[HSE] gallium(II) sulfide(001) surface in Pnnm, film 10.9 angstroms in thickness: theoretical minimum direct band gap = 2.311 eV; vs experimental value: bulk GaS (P63/mmc): smallest direct gap 2.92 eV (modulated reflectance at room temperature)
[HSE] Mg2SrP2(11-20) surface in P-3m1, film 12.8 angstroms in thickness: theoretical minimum direct band gap = 2.343 eV
[r2SCAN+rVV10] ordered AlP0.5As0.5(100) surface in Pmn21, film 9.8 angstroms in thickness: theoretical minimum direct band gap = 2.167 eV
[r²SCAN] RbSbF3Br(010) surface in P-1, film 13.6 angstroms in thickness: theoretical minimum direct band gap = 4.290 eV
[HSE03] Bi3SbGa2Te9 in Cm, two-dimensional (2D) nanosheet, 1 ML: theoretical minimum direct band gap = 0.921 eV
[GGA-PBEsol] GaInNAs(11-20) surface in R3m, film 5.6 angstroms in thickness: theoretical minimum direct band gap = 0.562 eV
[GGA-PBEsol] Ba2AuP, (110) film, about 8 Å thick (on the ordered crystal's own axes), with Sb for the outermost P (remark: doubtful: the gap is so narrow that the bands may be crossed or inverted): theoretical minimum direct band gap = 0.145 eV
[HLE16] LuVO4, (001) film, about 8 Å thick (on the ordered crystal's own axes): theoretical minimum direct band gap = 2.203 eV